crystal & symmetry & system & method & remark & result & experimental value \\
\hline
rhombohedral Ni4Pd & R-3m, no. 166 & - & MACE-MPA-0 (machine-learned potential) & - & mean atomic volume 12.0 Å³ per atom & - \\
rhombohedral V2Te3 & R-3, no. 148 & - & LAK & doubtful: it includes the strain energy of another functional's geometry & formation energy per atom -0.45 eV per atom & - \\
orthorhombic SiO2 & Pna2_1, no. 33 & (0 1 0) facet, 10.7 Å thin film & GGA-PBE & - & surface formation energy 1.87 J/m² & SiO2 (amorphous): mean surface energy = 0.27 J/m² (surface enthalpy) \\
monoclinic ZnMg2O3 & Cc, no. 9 & Vac_O^{×} center (site 2 of 3), 36 atoms per supercell, pure elements as reference & MACE-MPA-0 (machine-learned potential) & - & ΔEf 5.92 eV & - \\
monoclinic VHfSe4 & C2/m, no. 12 & free-standing 2D crystal, 1-layer slab & HSE & doubtful: this k-mesh is coarse for a metal & work function Φ 6.00 eV & - \\
3C-SiC & - & (1 1 0) facet, 4.6 Å layer with hydrogen surface passivation & GLLB-SC & - & theoretical Eg 4.45 eV & bulk SiC (cubic, F-43m): band gap = 2.39 eV (300 K) \\
cubic CaCl2 & Fm-3m, no. 225 & (1 1 0) facet, 4.7 Å thin film & HSEsol & - & theoretical Eg 5.96 eV & bulk CaCl2 (Pnnm): band gap = 10.5 eV (single crystal, XPS and quantum yield) \\
GaAlSb2 & Cm & (010) surface, 8.8 Å film & HSE06@PBE & - & ionization potential (IP) 4.99 eV & - \\
monoclinic GeSi2 & C2/m, no. 12 & (0 0 1) facet, 19.2 Å layer with hydrogen surface passivation & GGA-PBE & - & CBM depth below vacuum 3.71 eV & - \\
tetragonal BiPt2La2Sb & P-4m2, no. 115 & - & PBEsol0 & doubtful: it includes the strain energy of another functional's geometry & energy of mixing ΔE_mix (reference states: LaPtBi and LaPtSb, both in space group F-43m) 1.814 meV/atom & - \\
trigonal MoWSeTe3 & P3m1, no. 156 & Vac_Se^{×} center, 24 atoms per supercell, pure elements as reference & rev-vdW-DF2 & - & ΔEf 3.45 eV & - \\
rhombohedral ZnMgO2 & R-3m, no. 166 & (11-20) facet, 6.1 Å thin film & PBE0@PBE & - & CBM depth below vacuum 3.26 eV & - \\
orthorhombic Co4GeSi3 & Amm2, no. 38 & - & AM05 & - & total magnetic moment per atom 0.16 μ_B/atom & - \\
monoclinic SnTiSe4 & C2/m, no. 12 & free-standing 2D crystal, 1-layer slab & DFT-LDA & - & work function Φ 5.91 eV & - \\
cubic NaK & Pm-3m, no. 221 & - & GGA-PBEsol & - & density of states within about 0.4 eV of the Fermi energy 0.589 states/eV per atom; G_VRH 2.20 GPa; E_Hill 5.81 GPa; Poisson's ratio νH in the Hill approximation 0.319 & - \\
GaS & - & free-standing 2D crystal & SCAN & - & ionization potential (IP) 6.55 eV & - \\
Ti & Fm-3m & (001) surface, 6.2 Å film & PET-OMat-S (machine-learned potential) & - & surface formation energy 1.43 J/m² & Ti (phase not stated): mean surface energy = 1.7 J/m² (high temperature, printed temperature unit doubtful) \\
PbSeO3 & P21/m & - & r²SCAN & - & theoretical Eg 3.31 eV & band gap = 3.17 eV \\
Sn2CSi & P3m1 & (11-20) surface, 5.9 Å film & GGA-PBE & - & work function Φ 4.72 eV & - \\
cubic Al4N3P & P-43m, no. 215 & Ar_i^{×} center, 64-site supercell & r2SCAN+D4 & doubtful: the cells may differ in a second way, such as a distortion that only some of them made, so their differences needn't come from the stated change & theoretical largest spacing between adjacent energy levels near the Fermi level 1.929 eV; theoretical ε(lowest unoccupied) − ε(highest occupied) 1.929 eV & - \\
fergusonite NbYO4 & C2/c, no. 15 & (0 1 0) facet, 10.9 Å thin film & HSE06@PBE & - & theoretical lowest direct band-gap energy E_dir 5.586 eV & bulk NbYO4 (C2/c): band gap = 4.1 eV (powder, absorption edge and luminescence excitation) \\
2H-SnS2 & P-3m1, no. 164 & P_S center, +1.6% biaxial strain in the (0001) plane, 1/18 doping & PET-MAD-S 1.6+D3(BJ) (machine-learned potential) & - & ΔE_sub 2.33 eV & - \\
orthorhombic WNbSe4 & Pmmn, no. 59 & - & PBE+D3(BJ) & - & density of states within about 0.4 eV of the Fermi energy 0.460 states/eV per atom & - \\
monoclinic KN3 & C2/m, no. 12 & - & GGA-PBEsol & doubtful & length of lattice vector a 7.206 Å & - \\
orthorhombic NiSi & Pmmn, no. 59 & (1 0 0) facet, 8.9 Å thin film & vdW-DF-C09 & - & work function Φ 4.66 eV & NiSi (Pnma): work function = 4.82 eV \\
trigonal Ga3InSe3S & P3m1, no. 156 & Vac_Ga^{×} center (next to 1 Ga and 3 S), +2% biaxial strain in the (0001) plane of the ordered structure, 32-atom supercell, referenced to the pure elements & PBE+D4 & doubtful: it includes the strain energy of another functional's geometry & ΔEf 2.89 eV & - \\
NbMo & Cmm2 & - & PET-MAD-S 1.6 (machine-learned potential) & - & compression modulus 147 GPa & - \\
PbF2 & Immm & O substituting for F, under +1.6% of biaxial strain in the (110) plane, 12.5% O & HSE06@PBE & - & theoretical largest spacing between adjacent energy levels near the Fermi level 3.068 eV; theoretical ε(lowest unoccupied) − ε(highest occupied) 1.256 eV; net spin magnetic moment per cell 1 μB; maximum site-projected spin moment 0.244 μB & undoped PbF2 (Fm-3m): band gap = 5.84 eV (298 K, reflectance) \\
Ti4Si3Ge & P2/m & neutral Ge-on-Si antisite (next to 2 Ge, 2 Si and 8 Ti), 32-atom cell & RPBE & - & density of states within about 0.4 eV of the Fermi energy 0.644 states/eV per atom & - \\
CaF2-type NiSi2 & - & (1 1 1) facet, 15.6 Å thin film & GGA-PBEsol & - & work function Φ 4.62 eV & NiSi2 (Fm-3m): work function = 5.03 eV \\
trigonal Si3Ge2Sn & P3m1, no. 156 & (11-20) facet, 6.1 Å layer with hydrogen surface passivation & GGA-PBE & - & theoretical Eg 1.46 eV & - \\
rhombohedral ZnCdSeTe & R3m, no. 160 & (11-20) facet, 4.4 Å thin film & GGA-PBE & - & mean NN distance 2.509 Å; vertical distance between the film's topmost and bottommost nuclei 2.660 Å; closest atom–atom distance 2.425 Å & - \\